| formula | space group | system | method | remark | result | experiment |
|---|---|---|---|---|---|---|
| trigonal PbHg$_{7}$SSe$_{7}$ | P3m1 | - | HSE06 hybrid DFT | - | calculated band gap 0.3 eV | - |
| tetragonal Ca$_{2}$PdIn | P4/mmm | - | PET-OMat-S (machine-learned potential) | doubtful: it relaxed to a cell whose proportions differ from the given one's by over 8% | lowest optical phonon at the zone centre (negative if imaginary) 50.84 cm⁻¹ | - |
| Sc4Ga3Si5 | Cm | - | r²SCAN+SOC | - | density of states within about 0.4 eV of the Fermi level 0.457 states/eV per atom | - |
| tetragonal Zn$_{2}$Y$_{6}$Ga$_{3}$Si | I4mm | - | DFT (PBEsol) | without LO-TO splitting | highest zone-center phonon 251 cm-1 | - |
| trigonal ordered Mg$_{0.25}$Cd$_{0.75}$S$_{0.75}$Se$_{0.25}$ | P3m1 | - | PET-MAD-S 1.6 (machine-learned potential) | - | volume 26 Å³/atom | - |
| monoclinic GeP | C2/m | - | HSE06+D3(BJ) | - | volume 21 Å³/atom | - |
| trigonal MgZn$_{5}$Te$_{6}$ | P3m1 | - | DFT (PBEsol) | - | elastic constant C13 27.70 GPa; elastic constant C33 89.27 GPa; elastic constant C44 16.59 GPa; Poisson's ratio (Hill average) 0.309; longitudinal speed of sound in a polycrystal 3.731 km/s; transverse speed of sound in a polycrystal 1.961 km/s | - |
| trigonal TiPtSSe$_{3}$ | P3m1 | in the unit cell of ZrPtSSe$_{3}$ | HSE06+D3(BJ) | - | calculated band gap 0.5 eV | - |
| delafossite CuGaO2 | R-3m | at 2.5 GPa | r2SCAN meta-GGA | - | volume 11 Å³/atom | CuGaO2 (R-3m) at ambient pressure: volume = 11.32 Å³/atom (diffraction) |
| cubic Li$_{3}$Sb | - | +2.4% shear deformation between [110] and [001] | optPBE-vdW | without LO-TO splitting | highest zone-center phonon 344 cm-1 | - |
| monoclinic ordered Zr$_{0.5}$Ti$_{0.5}$Te$_{2}$ | P2/m | ε_[001] = -3%, uniaxial | r²SCAN+D3(BJ) | - | volume 28 Å³/atom | - |
| tetragonal TaZnGaMg | I$\bar{4}$m2 | - | HSE06 hybrid DFT | - | volume 17 Å³/atom | - |
| cubic Cd$_{4}$S$_{3}$O | P$\bar{4}$3m | - | DFT (PBEsol) | - | mean lattice thermal conductivity at 300 K 6.604 W/(m K); mean lattice thermal conductivity at 300 K with a single isotope of each element 6.786 W/(m K) | - |
| tetragonal BaAg$_{2}$As$_{2}$ | I4/mmm | - | HSE06 hybrid DFT | - | volume 24 Å³/atom | volume = 23.02 Å³/atom (295 K, diffraction) |
| orthorhombic CoGaAl$_{2}$ | Cmcm | - | DFT-LDA | - | volume 14 Å³/atom | - |
| cubic AlNbO$_{4}$ | F$\bar{4}$3m | in the unit cell of GaNbO$_{4}$ | HSE06 hybrid DFT | - | lowest optical phonon at the zone centre (negative if imaginary) 142.3 cm⁻¹ | - |
| GaAl4Sb5 | I-4 | - | r²SCAN+D3(BJ) | - | calculated band gap 1.4 eV | Al0.8Ga0.2Sb (alloy, F-43m): band gap = 1.49 eV (300 K, cast ingot, p-type 8.6e17 to 2.8e18 cm-3, optical) |
| Co3Si | P63/mmc | -1.2% uniaxial strain along [0001] | HSE06 hybrid DFT | - | volume 10 Å³/atom | - |
| L10 VRh | - | - | DFT (PBEsol) | - | formation energy -0.4 eV/atom | - |
| InAl3Ga2N6 | Cm | - | DFT (PBEsol) | - | static dielectric constant 10 | - |
| cubic BaGa$_{2}$ | Fd$\bar{3}$m | - | DFT (PBEsol) | - | formation energy -0.4 eV/atom | - |
| trigonal Hf$_{3}$SSe$_{4}$Te | P3m1 | ε_[11$\bar{2}$0] = -0.5%, uniaxial | r²SCAN+D3(BJ) | - | mean transverse strain 0.098 % | - |
| trigonal SnSb$_{4}$Se$_{7}$ | P$\bar{3}$m1 | - | HSE06 hybrid DFT | - | calculated smallest direct gap 0.294 eV | - |
| LiCa2PSe | P4/mmm | -4.5% biaxial strain in the (001) plane | DFT-LDA | - | energy relative to the unstrained cell 49.51 meV/atom; mean in-plane stress, positive in tension -7.962 GPa | - |
| triclinic CsYIn$_{2}$I$_{4}$Br$_{2}$ | P1 | - | DFT (PBEsol) | - | longitudinal speed of sound in a polycrystal 1.769 km/s; transverse speed of sound in a polycrystal 0.643 km/s; elastic Debye temperature 61.40 K | - |
| orthorhombic KScTi$_{2}$O$_{6}$ | Imm2 | in the unit cell of KScHf$_{2}$O$_{6}$ | DD-r²SCANH | - | calculated band gap 4.1 eV | - |
| tetragonal TiIrCoGe | I$\bar{4}$m2 | - | PET-OMat-S (machine-learned potential) | - | bulk modulus 209 GPa | - |
| cubic TiPdPtGa | F$\bar{4}$3m | - | HSE12s | without LO-TO splitting | highest zone-center phonon 219 cm-1 | - |
| SrInFeF6 | P3m1 | - | DFT (PBEsol) | - | largest spin moment on one atom 3.969 μB | - |
| In2Ga3BP6 | Pmm2 | on the lattice of In2Ga3BAs6 | HSE06 hybrid DFT | - | calculated smallest direct gap 1.122 eV | - |
| chalcopyrite LiInS$_{2}$ | - | - | HSE06 hybrid DFT | - | calculated band gap 3.3 eV | LiInS2 (orthorhombic, Pna21): band gap = 3.57 eV (direct) |
| rhombohedral ordered Hg$_{0.25}$Zn$_{0.75}$S$_{0.75}$Te$_{0.25}$ | R3m | ε_[1$\bar{1}$00] = +1.6%, uniaxial | HSE06 hybrid DFT | - | energy relative to the unstrained cell 1.351 meV/atom; uniaxial stress, positive in tension 1.150 GPa | - |